First-principles data

Y3LuB4 (yttrium lutetium boride) in Cm, (001) plane strained biaxially by -0.8% by DFT (PBEsol) → D(E) averaged from about 0.2 eV below to about 0.2 eV above EF 0.636 states/eV per atom, E_strained − E_unstrained 1.450 meV/atom, ⟨σ∥⟩ (tension positive) -1.720 GPa
SbPSe in Immm by SevenNet-0 (machine-learned potential) (remark: without LO-TO splitting) → highest-frequency Γ mode without LO–TO splitting 351 cm^-1
Ba2TcH7 (barium technetium hydride) in Cm by PET-OMat-S+D3(BJ) (machine-learned potential) → minimum optical phonon frequency ω_min at the Γ point (imaginary modes negative) 88.55 cm^-1
TeSeO4 in Ima2 by B1WC → calculated energy band gap 4.24 eV
Fe3Mo3Ge2 (iron molybdenum germanide) in R32 by PBEsol+DMFT → maximum long-time d-shell magnetic moment in the paramagnetic phase 0.871 μ_B, largest instantaneous d-shell magnetic moment 2.003 μ_B, ratio of the quasiparticle effective mass to the band mass 1.868
hexagonal YPdAl by hybrid DFT (HSE06) → calculated energy band gap 0.00 eV
BaCa3O4 in P63/mmc by DFT (PBEsol) → direction-averaged hole mass mh (harmonic mean) 0.690 m_0, arithmetic mean of the Voigt and Reuss shear moduli 43.62 GPa, E_VRH 113.5 GPa, C11 152.8 GPa, C12 80.92 GPa, C13 36.43 GPa
NaHClBr in Cm by AM05 → minimum optical phonon frequency ω_min at the Γ point (imaginary modes negative) 64.82 cm^-1, average high-frequency dielectric constant 2.449, n_avg (long-wavelength limit, mean over directions) 1.565
Mg3CdSTe3 in R3m by AM05 → CBM effective mass 0.17 m_0
Co2Pt2IrAl in P4mm, on the lattice of Co2Pt2NiAl by MACE-MPA-0 (machine-learned potential) (remark: without LO-TO splitting) → highest-frequency Γ mode without LO–TO splitting 323 cm^-1
Cd2SnGeAs4 in I-4 by DFT (r2SCAN) → cell length a 6.059 Å, length of lattice vector c 11.68 Å, density 5.546 g/cm³, average nearest-neighbour interatomic distance 2.521 Å
ordered Ba0.5Sr0.5O2 in Cmmm by DFT (r2SCAN) → CBM effective mass 0.59 m_0
spinel MgTi2O4, uniaxially strained by +1% along [001] by DFT (PBEsol) (remark: without LO-TO splitting) → highest-frequency Γ mode without LO–TO splitting 643 cm^-1
YC8 (yttrium carbide) in P6/mmm by DFT (PBEsol) → bulk elastic modulus 195 GPa
SrB2C2 in I4/mcm by hybrid DFT (HSE06) → calculated energy band gap 0.86 eV
SbAsS3 in Pmn21 by DFT (LDA) → CBM effective mass 0.43 m_0
ordered BeAs0.5P3.5 in P1 by evGW0@r²SCAN (remark: doubtful: the step to a band edge, which was taken from another method's bands, may not hold here) → calculated direct gap Eg,dir 0.534 eV
Mo3HfCN3 in P4mm by DFT (PBEsol) → mean atomic volume 10.4 Å³/atom
WIr2Ga intermetallic in P4/mmm, in the unit cell of TaIr2Ga by hybrid DFT (HSE06) → D(E) averaged from about 0.2 eV below to about 0.2 eV above EF 0.191 states/eV per atom, mean magnitude of the group velocity on the Fermi surface 9.860 10⁵ m/s
Sn2Hg2ZnS5 (tin mercury zinc sulfide) in I-4m2 by PBE0 → calculated direct gap Eg,dir 1.740 eV
NaBGeO4 in I-4 by HLE17 (remark: doubtful) → direction-averaged hole mass mh (harmonic mean) 3.463 m_0
Be3ZnSeTe3 in Pm by hybrid DFT (HSE06) → calculated direct gap Eg,dir 2.285 eV, direction-averaged hole mass mh (harmonic mean) 0.297 m_0
Rb4HFBr2 in P2/m by hybrid DFT (HSE06) → calculated direct gap Eg,dir 4.918 eV, arithmetic mean of the Voigt and Reuss shear moduli 7.22 GPa, E_VRH 18.45 GPa, Poisson's ratio νH in the Hill approximation 0.278, speed of sound (longitudinal, polycrystalline) 2.677 km/s, polycrystalline transverse sound velocity 1.485 km/s
GaAl2N3 (gallium aluminum nitride) in P3m1, under an applied pressure of 3 GPa by DFT (r2SCAN) → relative volume change -1.394 %
Ag3Ga intermetallic in P-6m2 by DFT (r2SCAN) → bulk elastic modulus 98 GPa
LiZrCu4 in F-43m, +1.5% shear strain between [110] and [001] by PET-MAD-S 1.6 (machine-learned potential) (remark: without LO-TO splitting) → highest-frequency Γ mode without LO–TO splitting 364 cm^-1
Sn2BiSbSe5 in R3m by vdW-DF-cx → E_form -0.37 eV atom⁻¹
Pt2CuIn in Fm-3m by r²SCAN+D3(BJ)-ATM → mean atomic volume 15.4 Å³/atom
Rb4HI2Cl in Cmmm by vdW-DF3-opt1 (remark: doubtful: it includes the strain energy of another functional's geometry) → E_form -1.42 eV atom⁻¹
AgLi2PS4 in I-42m by DFT (r2SCAN) → minimum optical phonon frequency ω_min at the Γ point (imaginary modes negative) 52.32 cm^-1, average high-frequency dielectric constant 4.870, n_avg (long-wavelength limit, mean over directions) 2.207, optical birefringence (extraordinary minus ordinary) -0.182
inverse spinel Mg2TiO4 in Imma by DFT (PBEsol) (remark: without LO-TO splitting) → highest-frequency Γ mode without LO–TO splitting 688 cm^-1; vs expt.: Mg2TiO4 (alloy, Fd-3m): highest zone-centre phonon 728 cm⁻¹ (Raman spectroscopy)
Cd2ZnSeTe2 in I-4m2, +3.6% shear, axes [001] and [100] by hybrid DFT (HSE06) (remark: without LO-TO splitting) → highest-frequency Γ mode without LO–TO splitting 186 cm^-1